Computed values

rock-salt LaS, ε_biax = -2% in the (001) plane; PET-OMAD-S (machine-learned potential); volume 23.8 Å^3/atom; vs expt.: unstrained LaS (Fm-3m): volume = 25.08 Å³/atom (diffraction)
ceria (CeO2), P = 2.5 GPa; LDA; directional harmonic mean hole mass ⟨1/mh*⟩⁻¹ 1.290 m_0
ordered In0.5Al0.5N [R3m]; WC; calculated direct gap Eg,dir 0.816 eV; vs expt.: In0.5Al0.5N (alloy, wurtzite, P63mc): optical gap = 2.56 eV (film, sputtered on sapphire, degenerate n-type 10^20-10^21 cm-3, Burstein-Moss shifted)
wurtzite AlN, ε_biax = +0.5% in the (0001) plane; GGA-PBEsol; volume 10.6 Å^3/atom; vs expt.: unstrained AlN (P63mc): volume = 10.43 Å³/atom (diffraction)
RuRhAgTi [F-43m]; r²SCAN; E_form -0.09 eV/atom
ZnSO4 [I-4]; GGA-PBEsol; ρ 2.948 g/cm3; mean distance to the closest neighbouring atom 1.560 Å; lattice constant a 4.927 Å; unit-cell parameter c 7.493 Å; average of the 4 shortest interatomic distances from the Zn site 1.939 Å; vs expt.: ZnSO4 (orthorhombic, Pnma): density = 3.8 g/cm³ (298 K)
ordered Hg0.5Zn0.5S [P3m1]; GGA-PBE; directional harmonic mean hole mass ⟨1/mh*⟩⁻¹ 0.171 m_0
InGaAlSb3 [Imm2]; HSE06@PBE; calculated direct gap Eg,dir 0.876 eV
rhombohedral GeTe, ε_biax = -1% in the (0001) plane; PW91; volume 27.7 Å^3/atom; vs expt.: unstrained GeTe (Fm-3m): volume = 27.16 Å³/atom (diffraction)
Mg3Be [P63/mmc]; PET-OMAD-S (machine-learned potential) (remark: doubtful: the cell and its end members may not have kept one structure); mixing enthalpy (reference states: Be and Mg, both in space group P63/mmc) 243.9 meV/atom
ordered Sn0.5Ge0.25Si0.25 [P-4m2]; SevenNet-l3i5 (machine-learned potential); E_form 0.07 eV/atom
rock-salt NaF [Fm-3m]; PET-OMAD-S (machine-learned potential) (remark: without LO-TO splitting); highest phonon wavenumber at q = 0 (without LO–TO splitting) 236 cm-1; vs expt.: highest zone-centre phonon = 250.5 cm⁻¹